Computed values

AM05 gives Mn3CuAu2Sn2 (Amm2) a magnetic moment of 1.27 μB per atom.
As measured, WSSe (P3m1) has an optical gap of 1.84 eV (film, 1 layer, photoluminescence band centre). LDA gives a two-dimensional crystal of 2H-WSSe (thickness of 2 layers) a calculated band gap of 1.00 eV.
In experiments on CaTiO3 (perovskite, Pnma), the shear modulus is 104 GPa (isotropic aggregate). MACE-MPA-0+D3(BJ) (machine-learned potential) predicts that cubic CaTiO3 has a shear modulus (Hill average) of 104.3 GPa, a Young's modulus (Hill average) of 263.8 GPa, an elastic constant C11 of 352.4 GPa, an elastic constant C12 of 103.7 GPa and an elastic constant C44 of 92.71 GPa.
GGA-PBE gives a two-dimensional crystal of Hg6Si2O7 an ionization energy of 5.65 eV.